Simulation summary

Q: What does DFT (PBEsol) give for Mn2TiO4 [Fd-3m] (at the lattice parameters of Fe2TiO4)?
A: The net magnetic moment μ is 1.4 μ_B/atom.
In the lab, unstrained Mn2TiO4 (inverse spinel, Fd-3m) shows a saturation moment per atom of 0.071 μB (0 K).

Q: What does DFT (PBE) give for Pb6S5Se [P-3m1] ((0001)-plane biaxial strain: +4.5%)?
A: The cell parameter a is 4.464 Å, the cell parameter along the c axis is 19.98 Å, the mass density is 7.137 g cm⁻³, the mean distance to the closest neighbouring atom is 3.062 Å, the shortest Se nearest-neighbour distance is 3.130 Å and the maximum distance from Se to its first-shell neighbors is 3.130 Å.

Q: What does DFT (PBE) give for YIn2GaO6 [R3] (uniaxially strained by -1% along [1-100])?
A: The volume per atom is 13 Å3/atom.

Task: estimate the rev-vdW-DF2 result for Ta2O5 [Cmmm] (biaxially strained by +1% in the (001) plane, cell otherwise fixed) (remark: doubtful).
Answer: average electron effective mass 0.41 m_e

Q: What does DFT (PBEsol) give for low cristobalite (SiO2)?
A: The E − E(Cmce) is -6.48 meV atom⁻¹.

Task: estimate the MACE-MPA-0 (machine-learned potential) result for CSiO4 [P-6m2].
Answer: volume per atom 14 Å3/atom

Task: estimate the r2SCAN meta-GGA result for rutile TiO2 ((100)-plane biaxial strain: -1.5%).
Answer: lowest zone-center optical phonon frequency (negative if imaginary) 102.8 cm⁻¹

Task: estimate the Tersoff (force field) result for 2H-Si.
Answer: volume per atom 20 Å3/atom
Measurements on Si (Fd-3m) find a volume of 20.02 Å³/atom (298 K, diffraction).